According to PBEsol, KCaCO₃F (P6̄m2, no. 187) (-1.2% (0001) biaxial strain) (remark: without LO-TO splitting) has a highest zone-center phonon frequency of 1473 cm-1.

At the PET-OMat-S (machine-learned potential) level, a 2D slab of ordered AlSe₀.₅S₀.₅ (remark: without LO-TO splitting) shows a highest zone-center phonon frequency of 457 cm-1.

According to MACE-MPA-0 (machine-learned potential), Sr₂ZrNbO₆ (P4/mmm, no. 123) (remark: without LO-TO splitting) has a highest zone-center phonon frequency of 653 cm-1.

At the PBE level, ordered Sc₀.₅Ga₀.₅N (R3̄m, no. 166) (remark: without LO-TO splitting) shows a highest zone-center phonon frequency of 620 cm-1.

At the LDA level, VSbO₅ (Amm2, no. 38) (remark: without LO-TO splitting) shows a highest zone-center phonon frequency of 971 cm-1.

According to PBE+D3(BJ), ordered Hf₀.₅Zr₀.₅SSe (P3̄m1, no. 164) (uniaxially strained by +1% along [11̄00]) (remark: without LO-TO splitting) has a highest zone-center phonon frequency of 324 cm-1.

According to LDA, CoNiAl₂ (P4/mmm, no. 123) ((100) biaxial strain, ε∥ = +2.4%, ε⊥ = 0) (remark: without LO-TO splitting) has a highest zone-center phonon frequency of 364 cm-1.

According to MEAM (force field), Mn₂FeCo (Pmm2, no. 25) (remark: without LO-TO splitting) has a highest zone-center phonon frequency of 272 cm-1.

At the PET-OMat-S (machine-learned potential) level, Ba3B2As4 (P212121) (remark: without LO-TO splitting) shows a highest zone-center phonon frequency of 1007 cm-1.

According to MACE-MPA-0 (machine-learned potential), ordered Sn₀.₅Si₀.₅O₂ (P2, no. 3) (remark: without LO-TO splitting) has a highest zone-center phonon frequency of 1002 cm-1.

According to PBEsol, SnGeO4 (I41md) (+3% biaxial strain in the (001) plane) (remark: without LO-TO splitting) has a highest zone-center phonon frequency of 745 cm-1.

At the PET-OMat-S (machine-learned potential) level, GeScInSe₄ (I4̄m2, no. 119) (remark: without LO-TO splitting) shows a highest zone-center phonon frequency of 247 cm-1.

According to PBEsol, ordered Ga₀.₂₅Al₀.₇₅N (P4̄m2, no. 115) (-3.6% (110) biaxial strain) (remark: without LO-TO splitting) has a highest zone-center phonon frequency of 830 cm-1.

According to EAM (force field), ZrPd₅ (F4̄3m, no. 216) (remark: without LO-TO splitting) has a highest zone-center phonon frequency of 307 cm-1.

According to MACE-MPA-0 (machine-learned potential), CrW₃N₄ (R3̄m, no. 166) (remark: doubtful: it relaxed to a cell whose proportions differ from the given one's by over 8%; without LO-TO splitting) has a highest zone-center phonon frequency of 591 cm-1.

According to MACE-MPA-0 (machine-learned potential), CoPt₂NiSi₄ (Pm, no. 6) (remark: without LO-TO splitting) has a highest zone-center phonon frequency of 391 cm-1.

According to PET-MAD-S 1.6+D3(BJ) (machine-learned potential), SnSi2CGe2 (P3m1) (remark: without LO-TO splitting) has a highest zone-center phonon frequency of 749 cm-1.

According to MACE-MPA-0 (machine-learned potential), AsGaSc₂N₄ (Pm, no. 6) (remark: without LO-TO splitting) has a highest zone-center phonon frequency of 658 cm-1.

At the PBE level, wurtzite cadmium(II) selenide (P6₃mc, no. 186) (remark: without LO-TO splitting) shows a highest zone-center phonon frequency of 174 cm-1.

According to PET-OMat-S (machine-learned potential), Ir2PdNiGe4 (Pm) (remark: without LO-TO splitting) has a highest zone-center phonon frequency of 260 cm-1.

According to EAM (force field), Ti₄Cu₅Ni (P4/mmm, no. 123) (remark: without LO-TO splitting) has a highest zone-center phonon frequency of 259 cm-1.

According to PBE, a 2D slab of ordered In₀.₅Ga₀.₅S (remark: without LO-TO splitting) has a highest zone-center phonon frequency of 320 cm-1.

According to PET-OMAD-S+D3(BJ) (machine-learned potential), CuAu-ordered In₀.₅Ga₀.₅Sb (-2% (001) biaxial strain) (remark: without LO-TO splitting) has a highest zone-center phonon frequency of 216 cm-1.

According to PBEsol, fluorite calcium difluoride (remark: without LO-TO splitting) has a highest zone-center phonon frequency of 320 cm-1. Experimentally, it has a highest zone-centre phonon of 323 cm⁻¹ (fluorite, single crystal, 300 K, Raman spectroscopy).

At the SevenNet-0 (machine-learned potential) level, ordered PbZr₀.₅Ti₀.₅O₃ (P4/mmm, no. 123) (remark: without LO-TO splitting) shows a highest zone-center phonon frequency of 770 cm-1.

At the PET-OMat-S (machine-learned potential) level, PtPd₅Ge₂Si (Pm, no. 6) (remark: without LO-TO splitting) shows a highest zone-center phonon frequency of 323 cm-1.

According to PBE, NiTi₂ (Fm3̄m, no. 225) (remark: without LO-TO splitting) has a highest zone-center phonon frequency of 249 cm-1.

According to MEAM (force field), Fe₇Co (Immm, no. 71) (remark: without LO-TO splitting) has a highest zone-center phonon frequency of 298 cm-1.

At the PET-OMat-S (machine-learned potential) level, wurtzite ZnS (P63mc) (+1.2% shear strain between [11-20] and [1-100]) (remark: without LO-TO splitting) shows a highest zone-center phonon frequency of 323 cm-1. In the lab, unstrained ZnS (F-43m) shows a highest zone-centre phonon of 277 cm⁻¹ (Raman scattering at room temperature).

According to rev-vdW-DF2, 1T-hafnium(IV) selenide (P3̄m1, no. 164) (-3% (0001) biaxial strain) (remark: without LO-TO splitting) has a highest zone-center phonon frequency of 229 cm-1.

According to EAM (force field), TiMoAl₂ (Pmmm, no. 47) (remark: without LO-TO splitting) has a highest zone-center phonon frequency of 276 cm-1.

At the PBEsol level, ordered GaP₀.₅As₀.₅ (P3m1, no. 156) (at the lattice parameters of In₂PAs) (remark: without LO-TO splitting) shows a highest zone-center phonon frequency of 281 cm-1.